DFT results

In experiments on O7Ti2Y2 (Fd-3m), the bulk modulus is 170.7 GPa (single crystal, resonant ultrasound spectroscopy). Calculations on pyrochlore O7Ti2Y2 with HSE06 yield a Young's modulus in HSE06 of 287 GPa, a shear modulus of 112.9 GPa and a bulk modulus in HSE06 of 207 GPa.
With HSE06, we obtain for monoclinic FeO5SbSr (space group C2/c, No. 15) a Young's modulus in HSE06 of 101 GPa, a shear modulus of 37.6 GPa and a bulk modulus in HSE06 of 110 GPa.
With HSE06, we obtain for orthorhombic O4SnZr (space group Cmmm, No. 65) a Young's modulus in HSE06 of 261 GPa, a shear modulus of 101 GPa, a bulk modulus of 213 GPa, a shear modulus of the softest plane and direction of 40.6 GPa and a minimum thermal conductivity of 1.625 W/(m K).
With HSE06, we obtain for rhombohedral La4O12Ti3 (space group R-3, No. 148) a Young's modulus in HSE06 of 204 GPa, a shear modulus in HSE06 of 79 GPa and a bulk modulus of 164.2 GPa.
With HSE06, we obtain for CdZr(PO4)2 (space group C2/m) a Young's modulus in HSE06 of 96 GPa, a shear modulus of 39 GPa, a bulk modulus of 58 GPa, a shear modulus of the softest plane and direction of 19.7 GPa and a minimum thermal conductivity of 1.124 W/(m K).
When CaCu3O12Ti4 (Im-3) is measured, the Young's modulus is 256 GPa (powder, instrumented indentation) and the bulk modulus is 212 GPa (powder, energy-dispersive X-ray diffraction to 46 GPa at room temperature). Calculations on quadruple perovskite CaCu3O12Ti4 with HSE06 yield a Young's modulus in HSE06 of 327 GPa, a shear modulus of 129 GPa, a bulk modulus of 232 GPa, a shear modulus of the softest plane and direction of 117.1 GPa and a universal index of elastic anisotropy of 0.071.
Calculations on CaBi6V4O20 (space group P-1) with HSE06 yield a Young's modulus in HSE06 of 63 GPa, a shear modulus of 26 GPa, a bulk modulus of 34 GPa, a shear modulus of the softest plane and direction of 8.3 GPa and a least Poisson's ratio over all directions of -0.517.
Calculations on cubic AgBi5S8 (space group F-43m, No. 216) with HSE06 yield a Young's modulus in HSE06 of 28 GPa, a shear modulus of 10 GPa, a bulk modulus of 54 GPa, a shear modulus of the softest plane and direction of 9.5 GPa and a least Poisson's ratio over all directions of 0.372.
With HSE06, we obtain for tetragonal GdO4V2 (space group I41/amd, No. 141) a Young's modulus in HSE06 of 188 GPa, a shear modulus in HSE06 of 72 GPa and a bulk modulus of 165.1 GPa.
With HSE06, we obtain for orthorhombic Cu2O5Y2 (space group Pna21, No. 33) a Young's modulus in HSE06 of 152 GPa, a shear modulus of 58.2 GPa and a bulk modulus in HSE06 of 132 GPa.
Calculations on rhombohedral Mn2O24P6Ti3Zn (space group R3, No. 146) with HSE06 yield a Young's modulus in HSE06 of 147 GPa, a shear modulus of 55.8 GPa and a bulk modulus in HSE06 of 131 GPa.
When CeSiO4 (I41/amd) is measured, the bulk modulus is 171 GPa (zircon, powder, 300 K, high-pressure synchrotron XRD). Calculations on CeSiO4 (space group I41/amd) with HSE06 yield a Young's modulus in HSE06 of 175 GPa, a shear modulus in HSE06 of 66 GPa, a bulk modulus in HSE06 of 177 GPa and a Young's modulus over density of 34.1 GPa cm³/g.